Simulation summary

| Compound | Space group | Case | expt. | Method | Result |
|---|---|---|---|---|---|
| AlPt2Zr3 | Fd-3m | - | - | r2SCAN | formation energy from the elements -0.93 eV atom⁻¹ |
| Co3Ni | P63/mmc | transition: Curie | - | r2SCAN | ΔE (magnetically ordered → spin-disordered) 339 meV per spin; fraction of the local moment magnitude retained in the spin-disordered state 91 %; change in pressure from ordered to disordered local moments 2.1 GPa |
| CoMnRbH5 | Imma | - | - | r2SCAN | calculated band gap 0.58 eV |
| β-SeO2 | - | - | SeO2 (P42/mbc): volume = 14.65 Å³/atom (173 K, diffraction) | r2SCAN+rVV10 | cell volume per atom 13.9 A^3/atom |
| CsKCoO3 | Aem2 | - | - | r2SCAN+U | mass density 3.84 g/cm3; energy relative to competing phases 33 meV per atom |
| NbSr2HO3 | Immm | - | - | r2SCAN linear response, Monte Carlo | Néel temperature from linear-response theory 352 K |
| rock-salt MgS | Fm-3m | - | - | DD-RSH-CAM | offset of the lowest direct gap above the band gap calculated with DD-RSH-CAM 1.02 eV |
| B8O11Cl2 | Cmc21 | - | - | r2SCAN+rVV10 | bulk elastic modulus 97 GPa |
| BiMgCs | P4/nmm | - | - | r2SCAN | calculated Eg (direct) 1.06 eV |
| Cs3VO8C | Cm | - | volume = 18.91 Å³/atom (296 K, diffraction) | r2SCAN | cell volume per atom 19.0 A^3/atom |
| Ra3PbO5 | I4/mcm | - | - | r2SCAN | formation energy from the elements -2.13 eV atom⁻¹ |
| BeP2O6 | P43212 | - | BeP2O6 (P21/c): volume = 11.51 Å³/atom (diffraction) | r2SCAN | cell volume per atom 11.7 A^3/atom |
| CrF4 | P21/c | - | - | r2SCAN+U | maximum local magnetic moment 1.59 μ_B; volume magnetization μ0M 0.00 T; E(lowest non-FM order) − E(FM) -2 meV per magnetic atom |
| Li2O | Cmcm | - | - | r2SCAN | magnetic moment 0.00 μB/atom |
| Cs3In8Pb | I-4m2 | - | - | r2SCAN | mass density 5.61 g/cm3; energy relative to competing phases 49 meV per atom; cohesive energy 2.24 eV atom⁻¹; total DOS at the Fermi energy 0.43 per eV per atom |
| Mn3O4 | Cmcm | - | Mn3O4 (I41/amd): volume = 11.16 Å³/atom (diffraction) | r2SCAN | cell volume per atom 9.9 A^3/atom |
| Rb2LaN3Te2 | P-3m1 | - | - | r2SCAN+rVV10 | calculated Eg (direct) 2.55 eV |
| CaPtO3 | Cmcm | - | - | r2SCAN | mass density 8.24 g/cm3; energy relative to competing phases -15 meV per atom; cohesive energy 5.03 eV atom⁻¹ |
| W2TlO6 | Ima2 | - | - | r2SCAN | magnetic moment 0.11 μB/atom |
| CsLa2I5 | I4/mcm | gap: HSE06 | - | the Bethe-Salpeter equation (on r2SCAN's bands) | BSE binding energy of the lowest singlet exciton 0.339 eV; splitting between the lowest singlet and the lowest bright exciton 129 meV; total oscillator strength f_tot of the first bright exciton 0.88 per nm³; oscillator strength of the first bright exciton along its strongest polarization direction 1.3 per nm³; exciton singlet–triplet splitting 102.9 meV |
| LiGdTe2 | R-3m | - | - | r2SCAN | maximum local magnetic moment 7.03 μ_B; volume magnetization μ0M 0.00 T; E(lowest non-FM order) − E(FM) -1 meV per magnetic atom |
| TcTiSrBaO6 | F-43m | - | - | r2SCAN | magnetic moment 0.00 μB/atom |
| ZnMgK2F6 | P4/mmm | - | - | HSE06 | calculated band gap 7.57 eV |
| SnHgNa2Se4 | Pmn21 | - | - | r2SCAN | magnetic moment 0.00 μB/atom |